First-principles data

According to LDA, YScN2 [P3m1, no. 156] has a lowest zone-center optical phonon frequency (negative if imaginary) of 228.8 cm⁻¹, an ε_∞ (isotropic average) of 7.253 and a direction-averaged n(0) of 2.693. According to LDA, ordered Hg0.5Zn0.5S [R3m, no. 160] has a heat of formation of -0.53 eV/atom. According to GGA-PBEsol, CuAu-ordered Ga0.5Al0.5As [P-4m2, no. 115] has an aggregate compressional wave velocity V_P of 5.288 km s⁻¹, a transverse wave speed c_T in a polycrystalline solid of 3.028 km s⁻¹ and a Debye temperature from elastic constants of 353.4 K. At the revTPSS level, B2 YIr shows an average DOS within approximately ±0.4 eV of the Fermi level of 0.398 states/eV per atom. At the GGA-PBEsol level, InAuPdSb [P3m1] shows a lowest zone-center optical phonon frequency (negative if imaginary) of 74.90 cm⁻¹, a ρ_ph(300 K) in the ab plane of 12.87 μΩ·cm, a c-axis resistivity due to electron-phonon scattering at 300 K of 22.63 μΩ·cm, an electron-phonon coupling strength λ of 0.433 and an electron mean free path at 300 K of 8.986 nm. According to GGA-PBEsol, periclase (magnesia) (-3.6% equibiaxial strain in (111), other strain components zero) has a hole conductivity effective mass (directional harmonic mean) of 0.860 m₀, a strain energy per atom of 34.08 meV per atom and an average in-plane stress (σ_xx + σ_yy)/2 (tensile > 0) of -17.46 GPa. At the r²SCAN level, AlB2-type yttrium diboride shows a resistivity ρ at 300 K of 14.6 μΩ·cm. Experimentally, it has a resistivity of 39 μΩ cm (300 K). At the GGA-PBE level, Ge2SiC [P-4m2, no. 115] ([001] axis strained by -3%, remaining dimensions unchanged) shows an average DOS within approximately ±0.2 eV of the Fermi level of 0.050 states/eV per atom. At the r²SCAN level, Mg2RhAu [P4/mmm] shows an atomic volume of 15.8 Å^3/atom. At the GW (G0W0 from PBEsol) level, antifluorite Li2Se [Fm-3m] shows a calculated band gap of 4.30 eV. According to GW (G0W0 from PBEsol), antifluorite lithia has a calculated minimum direct band gap of 7.870 eV. According to GGA-PBEsol, delafossite YCuO2 [R-3m, no. 166] has a bulk modulus B_0 of 129 GPa. At the GGA-PBEsol level, MgCdS2 [P3m1] shows a unit-cell parameter a of 4.076 Å, a c-axis lattice parameter of 6.578 Å, a theoretical density of 3.523 g cm⁻³, a mean distance to the closest neighbouring atom of 2.469 Å, a minimum first-shell distance around Mg of 2.451 Å and a distance from Mg to its farthest first-shell neighbor of 2.460 Å. At the GGA-PBEsol level, MoCoRhCu [I-4m2, no. 119] shows an average DOS within approximately ±0.2 eV of the Fermi level of 0.832 states/eV per atom, an average v_F of 3.025 10⁵ m/s, a shear modulus (VRH average) of 93.24 GPa, a Young's modulus E in the Hill approximation of 249.8 GPa, an elastic constant C11 of 347.0 GPa and an elastic constant C12 of 249.3 GPa. At the PET-OMAD-S (machine-learned potential) level, Ca2ZnN2 [I4/mmm, no. 139] (at a pressure of 4 GPa) shows an atomic volume of 14.9 Å^3/atom. Experiment gives Ca2ZnN2 (I4/mmm) at ambient pressure a volume of 16.26 Å³/atom (diffraction). At the PET-OMat-S (machine-learned potential) level, Al2AsSb [P-4m2] (+0.75% biaxial strain in the (001) plane) shows a strain energy per atom of 0.833 meV per atom and an average in-plane stress (σ_xx + σ_yy)/2 (tensile > 0) of 0.656 GPa. At the PET-OMAD-S (machine-learned potential) level, MoZrTiN3 [I4mm, no. 107] shows a heat of formation of -1.37 eV/atom. According to GGA-PBEsol, TiAu2In [Fm-3m] has an atomic volume of 17.6 Å^3/atom. Experiment gives TiAu2In (Fm-3m) a volume of 17.38 Å³/atom (diffraction). According to r²SCAN, kotulskite (palladium monotelluride) [P63/mmc, no. 194] (uniaxially strained by -1.2% along [0001]) has a calculated band gap of 0.00 eV. When unstrained PdTe (NiAs type, P63/mmc) is measured, the band gap is 0 eV (a metal, no gap). At the LDA level, In2ScN3 [P-3m1, no. 164] (remark: doubtful: it includes the strain energy of another functional's geometry) shows a heat of formation of -0.97 eV/atom. According to GGA-PBEsol, ordered Mg0.5Cd0.5Ag [Fm-3m, no. 225] has an average DOS within approximately ±0.2 eV of the Fermi level of 0.262 states/eV per atom, an average v_F of 13.76 10⁵ m/s, a shear modulus (VRH average) of 24.82 GPa, a Young's modulus E in the Hill approximation of 67.96 GPa, an elastic constant C11 of 93.86 GPa and an elastic constant C12 of 82.79 GPa. According to MACE-MPA-0 (machine-learned potential), NbSiAs [P4/nmm] (-2% biaxial strain in the (001) plane) has an atomic volume of 16.0 Å^3/atom. Measurements on unstrained NbSiAs (P4/nmm) find a volume of 16.04 Å³/atom (diffraction). At the non-SCC DFTB (tight binding) level, quartz (silicon dioxide) [P3121, no. 152] (+3% equibiaxial strain in (0001), other strain components zero) shows a strain energy per atom of 4.988 meV per atom and an average in-plane stress (σ_xx + σ_yy)/2 (tensile > 0) of 2.059 GPa. At the GGA-PBEsol level, TiHfCP [P4/mmm, no. 123] shows a theoretical density of 8.010 g cm⁻³, a mean distance to the closest neighbouring atom of 2.340 Å, a unit-cell parameter a of 3.454 Å, a c-axis lattice parameter of 4.680 Å and a P-site bond length averaged over the 6 nearest neighbours of 2.408 Å. At the optB86b-vdW level, TaWMo2 [P2/m, no. 10] shows a heat of formation of -0.09 eV/atom. According to GGA-PBE, NaBiSe2 [R-3m, no. 166] has a m_e* of 0.17 m₀. At the MACE-MPA-0 (machine-learned potential) level, B2 AuZn [Pm-3m] (-0.5% uniaxial strain along [111]) shows a strain energy per atom of 0.144 meV per atom and a σ_uniaxial (tensile > 0) of -0.584 GPa. According to SevenNet-l3i5 (machine-learned potential), copper [Fm-3m, no. 225] (+2.25% equibiaxial strain in (001), other strain components zero) has a strain energy per atom of 10.94 meV per atom and an average in-plane stress (σ_xx + σ_yy)/2 (tensile > 0) of 6.168 GPa. At the SevenNet-0 (machine-learned potential) level, Ti4V2CN [P-3m1, no. 164] shows an atomic volume of 13.4 Å^3/atom. At the GGA-PBE level, Ca4SO3 [Pm-3m, no. 221] shows a hole conductivity effective mass (directional harmonic mean) of 0.752 m₀, a shear modulus (VRH average) of 59.65 GPa, a Young's modulus E in the Hill approximation of 144.2 GPa, a highest phonon frequency at q = 0 for the cell used in the calculation of 431.8 cm⁻¹, a ν_VRH of 0.209 and an aggregate compressional wave velocity V_P of 7.384 km s⁻¹. At the GGA-PBEsol level, Li2CP2 [I4/mmm, no. 139] shows a heat of formation of 0.04 eV/atom. According to GGA-PBEsol, Zr2HfCN2 [I4/mmm] (on the lattice of Ti2HfCN2) has a mean distance to the closest neighbouring atom of 2.148 Å and a Zr-site bond length averaged over the 6 nearest neighbours of 2.181 Å.